According to vdW-DF-C09, the (100) surface of FeAlF5 (space group Immm) (3.6 Å film) (remark: doubtful: it includes the strain energy of another functional's geometry) has a surface formation energy of 0.74 J m⁻².
According to r2SCAN, the (010) surface of RuCuBC (space group Amm2) (3.5 Å film) (remark: doubtful: it includes the strain energy of another functional's geometry) has a surface formation energy of 1.80 J m⁻².
According to PBEsol, the Rh-Pt compound RhPt (space group #166) has an average DOS within approximately ±0.2 eV of the Fermi level of 1.662 states/eV per atom and a Fermi velocity averaged over the Fermi surface of 4.324 10⁵ m/s.
At the HSE06@PBE level, neutral antisite Sn on the Ge sublattice (Sn(Ge)) in ordered Sn0.5Ge0.5O2 (space group #31) (24-atom cell) shows a theoretical largest gap near E_F of 3.136 eV and a theoretical occupied-unoccupied gap of 3.136 eV.
According to r2SCAN, the (111) surface of NaTh3 (space group Pm-3m) (14.3 Å film) has a mean distance to the closest neighbouring atom of 3.436 angstrom, a separation of the film's two opposite outermost atomic planes of 12.83 angstrom and a shortest nearest-neighbor distance of 3.376 angstrom.
At the optB86b-vdW level, ordered PdSe1.25S0.75 (space group #146) shows an average DOS within approximately ±0.4 eV of the Fermi level of 0.564 states/eV per atom.
At the PET-MAD-S 1.6 (machine-learned potential) level, Ga on the Ge site (Ga(Ge)) in ordered Si0.5Ge0.5O2 (space group #65) (1 in 4) shows a ΔE_sub of 1.39 eV.
At the HSE03 level, a 2D sheet of TiCdBr3Cl3 shows a theoretical band gap E_g of 2.63 eV.
According to LDA, Sb on the Te site (Sb(Te)) in MoSeTe (space group #187) (1 in 8) (remark: doubtful: it includes the strain energy of another functional's geometry) has a ΔE_sub of 1.01 eV.
At the rev-vdW-DF2 level, Fe on the Mo site (Fe(Mo)) in MoNbSe4 (molybdenum niobium selenide) (space group #187) (1 in 4) shows an average DOS within approximately ±0.4 eV of the Fermi level of 0.551 states/eV per atom, a spin polarization P close to the Fermi level of 12.76 %, a net spin magnetisation per cell of 1.419 μ_B and a largest local magnetic moment (spin contribution) of 1.416 μ_B.
According to PBE, the (110) surface plane of alpha-PdTi (9.6 Å film) has a surface formation energy of 1.77 J m⁻².
At the PBEsol level, the (100) surface plane of ordered Hf0.5Ti0.5O2 (space group #4) (9.7 Å film) shows an ionization potential of 7.31 eV.
Experiment gives CdSe0.2Te0.8 (alloy, F-43m) a band gap of 1.43 eV (photoluminescence). According to HSE06@PBE, ordered CdSe0.2Te0.8 (space group #8) has a theoretical band gap E_g of 1.03 eV.
At the PBEsol level, a neutral P vacancy (site 2 of 2) in In5P3As2 (space group Cm) (30-atom cell) shows a theoretical occupied-unoccupied gap of 0.000 eV.
According to PBE, the (001) surface plane of LiAlO2 (lithium aluminum oxide) (space group #92) (9.4 Å film) has a conduction band minimum below the vacuum level of 2.42 eV.
According to PBEsol, ordered In0.75Ga0.25Te (space group #97) has a V/N of 29.4 Å³ per atom.
At the r2SCAN level, the (100) surface of HfO2 (space group P42/nmc) (5.4 Å film) shows an ionization potential of 5.07 eV.
In experiments on SiO2 (P42/mnm), the formation enthalpy is -874.4 kJ/mol, or -3.0207 eV/atom (stishovite, 298 K). According to SevenNet-0 (machine-learned potential), stishovite (SiO2) has a formation energy from the elements of -2.65 eV/atom.
According to vdW-DF, a neutral missing Na atom (v(Na)) in Suzuki phase CdNa6Cl8 (30-atom cell) has a largest local magnetic moment (spin contribution) of 0.122 μ_B.
According to LDA, Sb on the Sn site (Sb(Sn)) (site 2 of 2) in TiSn3Se8 (titanium tin selenide) (space group #164) (1 in 9) has a ΔE_sub of 0.69 eV.
As measured, TiO2 (rutile, P42/mnm) has a mean surface energy of 2.2 J/m² (surface enthalpy). According to MACE-MPA-0 (machine-learned potential), the (001) surface plane of TiO2(B) (space group #12) (19.0 Å film) has a surface formation energy of 0.35 J m⁻².
At the PBEsol level, a neutral missing N atom (Va(N)) (next to 3 Al) in Al3V3N8 (aluminum vanadium nitride) (space group #174) (28-atom cell, from the pure elements) (remark: doubtful) shows a defect formation enthalpy ΔH_f of 2.39 eV.
At the LDA level, the (11-20) surface of Ga3Al2P3As2 (space group R3m) (3.9 Å film) shows a conduction band minimum below the vacuum level of 4.01 eV.
According to rVV10, the (001) surface plane of cubic ZrN (13.7 Å film) (remark: doubtful: it includes the strain energy of another functional's geometry) has a surface formation energy of 1.61 J m⁻².